DFT results

Ag₂AlBZrO₆ [R3m]
functional: RPBE
mean electron effective mass: 0.38 m_e

GaIn3Sb4 [Amm2], +1.2% uniaxial strain along [010]
functional: DFT-PBEsol
energy relative to the unstrained cell: 0.873 meV/atom
uniaxial stress, positive in tension: 0.719 GPa

TiCu [R3̄m]
functional: LAK
density of states within about 0.2 eV of the Fermi level: 1.090 states/eV per atom
mean Fermi velocity: 3.672 10⁵ m/s

Na3BiO4 [I-42m]
functional: DFT-PBE
bulk modulus: 40 GPa

In₂NSb [P4̄m2]
functional: DFT (LDA)
density: 6.611 g/cm³
mean distance to the nearest neighbour: 2.411 Å
lattice constant a: 4.014 Å
lattice constant c: 11.39 Å
mean distance from the N site to its 4 nearest neighbours: 2.229 Å

BaAg₂Ga [R3̄m], (0001) plane strained biaxially by +1.5%, remaining dimensions unchanged
functional: DFT-PBEsol
mean distance to the nearest neighbour: 2.865 Å
shortest distance from Ag to its first shell of neighbours: 2.717 Å
longest distance from Ag to its first shell of neighbours: 2.835 Å

stannite-type Ag₂ZnSnS₄, (110)-plane biaxial strain: -0.75%
functional: PET-MAD-S 1.6 (machine-learned potential)
energy relative to the unstrained cell: 0.760 meV/atom
mean in-plane stress, positive in tension: -0.720 GPa

PbGe₄Si₇ [Cm]
functional: DFT-r2SCAN
shear modulus (Hill average): 54.72 GPa
Young's modulus (Hill average): 133.2 GPa
Poisson's ratio (Hill average): 0.217
longitudinal speed of sound in a polycrystal: 5.930 km/s
transverse speed of sound in a polycrystal: 3.564 km/s
elastic Debye temperature: 416.9 K

Y₂PtZn [P4/mmm], (001)-plane biaxial strain: +0.5%
functional: PW91
theoretical band gap: 0.0 eV

rutile TiO₂ [P4₂/mnm], (001)-plane biaxial strain: -1.5%
functional: DFT-PBE
volume: 10 Å³/atom
measured: unstrained TiO2 (P42/mnm): volume 10.41 Å³/atom (diffraction)

Sc2Se2Te [I-4m2]
functional: SevenNet-0 (machine-learned potential)
remark: without LO-TO splitting
highest zone-center phonon frequency: 269 cm-1

PbCdSe₂ [R3̄m], (0001) plane strained biaxially by +3%, remaining dimensions unchanged
functional: DFT (LDA)
remark: doubtful: the gap is so narrow that the bands may be inverted
hole mass (harmonic mean over directions): 0.253 m_e